Simulation summary

* Mg2Cu2Si3 (C2/m): PET-OMat-S (machine-learned potential) V/N 15 A^3/atom
* Al2Ga2B3As7 (R3m): MACE-MPA-0 (machine-learned potential) V/N 19 A^3/atom
* Cs2RbAgF6 (Fm-3m): LDA V/N 19 A^3/atom
* ZrTeF2 (Pmmn): r2SCAN V/N 16 A^3/atom
* WPtNi6 (P4/mmm): EAM (force field) V/N 12 A^3/atom
* Zr2SSe3 (P-1): r2SCAN+D3(BJ) V/N 26 A^3/atom
* La2TbAg (I4/mmm): MACE-MPA-0 (machine-learned potential) V/N 31 A^3/atom
* Mn3Ge (P63/mmc), under 12 GPa pressure: PET-OMat-S (machine-learned potential) V/N 11 A^3/atom
* cubic ScPb2TaO6 (Fm-3m): MACE-MPA-0+D3(BJ) (machine-learned potential) V/N 14 A^3/atom
* SnTi (P63/mmc): PBEsol V/N 26 A^3/atom
* W2MoSe3STe2 (P1), P1 order with 38% unlike pairs: PET-OMat-S+D3(BJ) (machine-learned potential) V/N 21 A^3/atom
* Ga5PAs3Sb (Imm2): GFN1-xTB (tight binding) V/N 25 A^3/atom
* TaCoSi (P4/nmm): PET-OMat-S (machine-learned potential) V/N 16 A^3/atom
* manganese diselenide (Cmmm): HSE06 V/N 22 A^3/atom [lab value: MnSe2 (Pa-3): volume 22.02 Å³/atom (diffraction)]
* C2H12F6N6Ti (C2/m), -1.2% (001) biaxial strain: r2SCAN+rVV10 V/N 9 A^3/atom
* InTi4As3 (P63/mmc), +1% (11-20) biaxial strain: PBEsol V/N 18 A^3/atom
* NbPt6Zn (Amm2): PBEsol V/N 15 A^3/atom
* CdO (Pm-3m), at 3 GPa: LDA V/N 11 A^3/atom [lab value: CdO (Fm-3m) at ambient pressure: volume 12.94 Å³/atom (diffraction)]
* W3Ta2 (I4/mmm): r2SCAN V/N 17 A^3/atom
* MoW3O12 (Pmm2), under 4 GPa pressure: PBEsol V/N 14 A^3/atom
* Al5P2AsSb2 (Imm2): r2SCAN+D3(BJ) V/N 24 A^3/atom
* CdMgCa4P2As2 (Cm), -0.5% (001) biaxial strain: HSE06 V/N 25 A^3/atom
* TiHf2N (Cmmm): r2SCAN V/N 16 A^3/atom
* indium(II) selenide (C2/m), -1% (100) biaxial strain: rVV10 (remark: doubtful: it relaxed to a cell whose proportions differ from the given one's by over 8%) V/N 28 A^3/atom
* Ni2VTiSi4 (P4/mmm), P4/mmm ordered phase, 33% dissimilar pairs: PBEsol V/N 12 A^3/atom
* SnZrSi2O8 (I-4), -1.5% (001) biaxial strain: SevenNet-0 (machine-learned potential) V/N 10 A^3/atom
* WRb2Br2I4 (I4/mmm): SevenNet-l3i5 (machine-learned potential) V/N 40 A^3/atom
* Au4Mo (I4/m): vdW-DF2 V/N 19 A^3/atom
* Pb2BaCs2Te4 (C2/m): r2SCAN V/N 45 A^3/atom
* CaSr3O4 (Pm-3m): PBEsol V/N 16 A^3/atom
* Al2TeS (P4/mmm): optB88-vdW V/N 22 A^3/atom
* C15 ZrMo2 (Fd-3m): WC V/N 18 A^3/atom [lab value: volume 18.15 Å³/atom (diffraction)]